First-principles data

Q: What does DFT (r2SCAN) give for cadmium titanium oxide (CdTiO3) (Pnma, no. 62)?
A: The enthalpy of formation is -2.5 eV atom⁻¹.
As measured, CdTiO3 (R-3) has a formation enthalpy of -1231 kJ/mol (298 K, Barin's thermochemical tables).

Q: What does DFT (r2SCAN) give for Sn3Ir2RuAc3 (P-62m, no. 189)?
A: The enthalpy of formation is -0.7 eV atom⁻¹.

Task: estimate the HSE06+D3 result for Hg2PbSeS2 (C2, no. 5).
Answer: enthalpy of formation -0.3 eV atom⁻¹

Task: estimate the DFT-LDA result for Sr2Pt (Pnma).
Answer: enthalpy of formation -0.6 eV atom⁻¹

Q: What does DFT (r2SCAN) give for RhCd (Pm-3m)?
A: The enthalpy of formation is -0.1 eV atom⁻¹.

Q: What does r2SCAN+rVV10 give for AgAsSe (P-3m1)?
A: The enthalpy of formation is 0.0 eV atom⁻¹.

Q: What does r2SCAN+rVV10 give for Ba2ZnF6 (I4/mmm)?
A: The enthalpy of formation is -3.7 eV atom⁻¹.

Task: estimate the DFT (r2SCAN) result for GaK3P2 (Ibam, no. 72).
Answer: enthalpy of formation -0.5 eV atom⁻¹